First-principles data

BEEF-vdW gives A15 GaMo3 a formation energy of -0.14 eV atom⁻¹. Experiment gives it a formation enthalpy of -66.4 kJ/mol (powder, high-temperature direct synthesis calorimetry).
BEEF-vdW predicts that tetragonal Cu3Ba2O4Cl2 (I4/mmm) has a formation energy of -1.60 eV atom⁻¹.